DFT results

Formula & Symmetry & Functional & Remark & Result & measured \\
\hline
SrLaCu2AmO6 & I4mm, No. 107 & DFT (r2SCAN) & - & VB1–VB2 splitting in the spin channel of the VBM 0.06 eV & - \\
Nb3N & Pnma, No. 62 & DFT (r2SCAN) & - & intensity reflection coefficient at 450 nm 56 %; intensity reflection coefficient at 550 nm 57 %; intensity reflection coefficient at 633 nm 59 %; intensity reflection coefficient at 650 nm 59 % & - \\
La3Ag4Sn4 & Immm, No. 71 & DFT (r2SCAN) & - & real part ε_1 of the complex permittivity for 633 nm light 6.7; imaginary part of the dielectric function at 633 nm 20 & - \\
Rb2KCrOF5 & Fmm2 & r²SCAN+U & - & m*_h,b 8.0 m₀; effective hole mass parallel to a 13 m₀; c-axis hole mass m_h,c 44 m₀ & - \\
Pt9Sn2Bi & P4/mmm, No. 123 & DFT (r2SCAN) & - & ρλ along the worst axis 52.9 ×10⁻¹⁶ Ω m² & - \\
NaAuF6 & R-3, No. 148 & DFT (r2SCAN) & - & valence-band separation E_v1 − E_v2 0.02 eV & - \\
Sr2CaSn6 & C2/m, No. 12 & DFT (r2SCAN) & - & interband part of Im ε(ω) at a photon energy of 0.5 eV 34; interband part of Im ε(ω) at a photon energy of 0.75 eV 33; interband part of Im ε(ω) at a photon energy of 1 eV 31; interband part of Im ε(ω) at a photon energy of 1.25 eV 35; interband part of Im ε(ω) at a photon energy of 1.5 eV 31; interband part of Im ε(ω) at a photon energy of 2 eV 25 & - \\
HfNbMoAl & F-43m, No. 216 & DFT (r2SCAN) & - & intensity reflection coefficient at 450 nm 54 %; intensity reflection coefficient at 550 nm 47 %; intensity reflection coefficient at 633 nm 50 %; intensity reflection coefficient at 650 nm 51 % & - \\
Ti2NbPd8 & C2/m & DFT (r2SCAN) & - & formation enthalpy -0.54 eV/atom & - \\
Sm3CBr5 & P-1, No. 2 & hybrid DFT (HSE06) & 4f levels left out & calculated VBM–CBM gap 0.87 eV & - \\
LaTiO3 & R-3c & r²SCAN+U & - & electron band mass 1.60 m₀ & - \\
Tl2MnU2Se6 & C2/m & r²SCAN+rVV10 & - & 5f orbital population per U atom (occupied states) 2.9; mean energy of the filled uranium 5f states measured from the Fermi level -1.02 eV; 4p orbital population per Se atom (occupied states) 4.5; mean energy of the filled selenium 4p states measured from the Fermi level -2.94 eV & - \\
Nb2MoRu & P4/mmm, No. 123 & DFT (r2SCAN) & - & plasma frequency 5.43 eV; √⟨v_F²⟩ 7.37 ×10⁵ m/s; ρ_0 × λ 12.7 ×10⁻¹⁶ Ω m²; ω_p,min 5.24 eV; largest principal value of ω_p 5.52 eV; electrical resistivity times electron mean free path (ρ·λ) for transport along the best axis 12.3 ×10⁻¹⁶ Ω m² & - \\
Sr2Mn3Sb2O2 & I4/mmm, No. 139 & DFT (r2SCAN) & - & maximum sphere-projected spin moment 4.02 Bohr magnetons & ordered moment = 3.4 μB (for Mn, 4 K, neutron powder diffraction) \\
SrLaFeTiO6 & F-43m, No. 216 & r²SCAN+U & - & 3d orbital population per Ti atom (occupied states) 1.9; Ti 3d-band center vs. VBM (occupied states) -3.51 eV; 2p orbital population per O atom (occupied states) 5.1; O 2p-band center vs. VBM (occupied states) -2.45 eV & - \\
PtSn5Se4 & I4/mmm, No. 139 & r²SCAN+rVV10 & - & absorption cross section per particle volume (C_abs/V) for a small sphere immersed in water, 400 to 700 nm 13 μm²/μm³; absorption cross section per particle volume (C_abs/V) for a small sphere immersed in water, 700 to 1350 nm 3.6 μm²/μm³ & - \\